{"compound": "NiCo3Ti2", "space_group": "R-3m, no. 166", "system": "Hf dopant on a Ti site, site fraction 1/8", "method": "MVS", "spin polarization near the Fermi level [%]": -34.59, "net spin magnetic moment per cell [μ_B]": 12.24, "maximum local spin moment [μ_B]": 1.633}
{"compound": "Ag8Cr (001)", "space_group": "I4/mmm, no. 139", "system": "thickness t = 6.1 Å", "method": "DFT (PBEsol)", "spin polarization near the Fermi level [%]": 11.69, "maximum local spin moment [μ_B]": 4.080}
{"compound": "MnAu2Ag", "space_group": "I-4m2", "system": "(100) surface, 6.0 Å film", "method": "TASK", "remark": "doubtful", "spin polarization near the Fermi level [%]": -19.60}
{"compound": "CrSrF6 (11-20)", "space_group": "R-3m, no. 166", "system": "thickness t = 10.7 Å", "method": "DFT (PBEsol)", "remark": "doubtful: two programs disagree under PBEsol", "spin polarization near the Fermi level [%]": 100}
{"compound": "Cu3Au-type Pt3Mn", "system": "Ti dopant on a Mn site, site fraction 1/8", "method": "DFT (r2SCAN)", "spin polarization near the Fermi level [%]": 17.20, "net spin magnetic moment per cell [μ_B]": 30.88, "maximum local spin moment [μ_B]": 4.022}
{"compound": "ZrV2Te6", "system": "P substituting for Te (next to 2 V and 1 Zr) in a sheet, 1 in 18", "method": "DFT (PBEsol)", "remark": "doubtful", "spin polarization near the Fermi level [%]": 16.01, "net spin magnetic moment per cell [μ_B]": 4.549}
{"compound": "NaSrRu2O6", "space_group": "Pmc21", "method": "DFT (r2SCAN)", "remark": "doubtful", "spin polarization near the Fermi level [%]": -37.59}
{"compound": "CoMnGe", "space_group": "Pnma, no. 62", "experiment": "ordered moment 3.54 μB (for Mn, 1.2 K, neutron powder diffraction)", "method": "GAM", "spin polarization near the Fermi level [%]": -24.93, "maximum local spin moment [μ_B]": 3.454}
{"compound": "CoSr2O2Cl2", "space_group": "I4/mmm, no. 139", "method": "DFT (PBEsol)", "spin polarization near the Fermi level [%]": -79.99, "maximum local spin moment [μ_B]": 2.023}
{"compound": "Cu3NiCo3 (11-20)", "space_group": "R3m, no. 160", "system": "thickness t = 4.9 Å", "method": "DFT (r2SCAN)", "remark": "doubtful", "spin polarization near the Fermi level [%]": -60.81}
{"compound": "AuNi", "space_group": "P4/nmm, no. 129", "method": "DFT (r2SCAN)", "remark": "doubtful", "spin polarization near the Fermi level [%]": -56.15}
{"compound": "Ca5Ir3O12", "space_group": "P-62m", "system": "Fe substituting for Ir, 1 in 6", "method": "hybrid DFT (HSE06)", "spin polarization near the Fermi level [%]": -68.61, "net spin magnetic moment per cell [μ_B]": 1, "maximum local spin moment [μ_B]": 3.586}
{"compound": "CuNi2 (001)", "space_group": "I4_1/amd, no. 141", "system": "thickness t = 10.5 Å", "method": "vdW-DF2", "remark": "doubtful", "spin polarization near the Fermi level [%]": -69.76}
{"compound": "β-Cr2N", "space_group": "P-31m, no. 162", "system": "Mn dopant on a Cr site, site fraction 1/18", "method": "r²SCAN+rVV10", "remark": "doubtful", "spin polarization near the Fermi level [%]": 3.03, "maximum local spin moment [μ_B]": 3.111}
{"compound": "Co2AlSi", "system": "(110) film, about 8 Å thick (on the ordered crystal's own axes), with In for the outermost Al", "method": "DFT (r2SCAN)", "remark": "doubtful", "spin polarization near the Fermi level [%]": -24.26}
{"compound": "Co4NbSc", "space_group": "F-43m, no. 216", "system": "neutral antisite Nb on the Sc sublattice, calculated in a cell of 24 atoms", "method": "hybrid DFT (HSE06)", "spin polarization near the Fermi level [%]": 8.58, "net spin magnetic moment per cell [μ_B]": 21.53, "maximum local spin moment [μ_B]": 1.782}
{"compound": "Fe4Mn3", "space_group": "R3m, no. 160", "system": "Ru dopant on a Fe site (site 1 of 4), with 6.25% ruthenium", "method": "DFT (PBEsol)", "remark": "not the ground state; doubtful", "spin polarization near the Fermi level [%]": -2.58, "net spin magnetic moment per cell [μ_B]": 6.625, "maximum local spin moment [μ_B]": 1.790}
{"compound": "Sn2Zn2Eu (100)", "space_group": "P4/nmm, no. 129", "system": "thickness t = 6.8 Å", "method": "HISS", "spin polarization near the Fermi level [%]": -14.60, "maximum local spin moment [μ_B]": 7.026}
{"compound": "Fe4MnHf5", "space_group": "P4/mmm, no. 123", "method": "DFT (PBEsol)", "remark": "doubtful", "spin polarization near the Fermi level [%]": -30.03, "maximum local spin moment [μ_B]": 0.463}
{"compound": "ordered ReO3-type ZrFeF6", "system": "neutral vacancy on the Zr sublattice, calculated in a cell of 32 atoms", "method": "DFT (r2SCAN)", "spin polarization near the Fermi level [%]": -6.32, "maximum local spin moment [μ_B]": 4.088}
{"compound": "InPdCoHf", "space_group": "F-43m, no. 216", "method": "DFT (r2SCAN)", "remark": "doubtful: the average over energy may be far from the value at the Fermi level itself, and can even change the other way", "spin polarization near the Fermi level [%]": 14.80}
{"compound": "ZnMn4Ta", "space_group": "F-43m, no. 216", "system": "neutral antisite Zn on the Ta sublattice, calculated in a cell of 24 atoms", "method": "DFT (LDA)", "spin polarization near the Fermi level [%]": 3.54}
{"compound": "RhNaF6", "space_group": "Fm-3m, no. 225", "method": "DFT (LDA)", "spin polarization near the Fermi level [%]": -84.79, "maximum local spin moment [μ_B]": 1.181}
{"compound": "TiAu3Zn2", "space_group": "P4/mmm", "system": "(110) surface, 8.6 Å film", "method": "r²SCAN+D3(BJ)-ATM", "remark": "doubtful", "spin polarization near the Fermi level [%]": 7.43}